[r²SCAN] Fe7LaBa (space group R-3m, rhombohedral): density = 7.06 g/cm³, energy above competing phases = 318 meV/atom, cohesive energy = 3.97 eV/atom, states at Fermi level = 0.52 per eV per atom
[r²SCAN] RbCoS2 (space group I-4m2): energy of formation = -0.75 eV/atom
[r2SCAN+rVV10] ArThSn2O4 (space group P4/mmm, tetragonal): net moment = 0.00 μB/atom
[HSE] AlTi3N5 (space group Cm): calculated band gap = 1.39 eV
[GGA-PBE] MnLi2F4 (space group I4/mmm, tetragonal): volume = 11.3 Å³/atom
[r2SCAN+U] Mn4CaO5 (space group I-4, tetragonal): calculated band gap = 1.42 eV
[r2SCAN+D4] LuCuSe2 (space group P2/m): density = 7.51 g/cm³, energy above competing phases = 17 meV/atom; vs expt.: LuCuSe2 (trigonal, P-3): density = 7.35 g/cm³ (X-ray)
[r²SCAN] delta-FeSe: volume = 17.7 Å³/atom; vs expt.: volume = 17.02 Å³/atom (diffraction)
[GGA-PBE] NbRbCl3 (space group P6_3/mmc, hexagonal): largest atomic moment = 1.12 μB, magnetisation = 0.00 T, lead of parallel spins over the best other order = -132 meV per magnetic atom
[r2SCAN+U] KVMoF6 (space group Pmmm): largest atomic moment = 2.26 μB, magnetisation = 0.00 T, lead of parallel spins over the best other order = -57 meV per magnetic atom
[r2SCAN+U] FeVO(PO4) (space group C2/c): density = 4.04 g/cm³
[r²SCAN] LuMnRh2 (space group Fm-3m): energy of formation = -0.72 eV/atom